Computed values

MgGa2Se4 in P-42m, at the lattice parameters of MgAl2Se4
functional: HSE06
calculated smallest direct gap: 2.303 eV
lab value: unstrained MgGa2Se4 (defect chalcopyrite-like, tetragonal, I-4): band gap 2.96 eV (powder, 300 K, UV-Vis-NIR diffuse reflectance)

SbNO in Cc
functional: HSE06
calculated smallest direct gap: 3.129 eV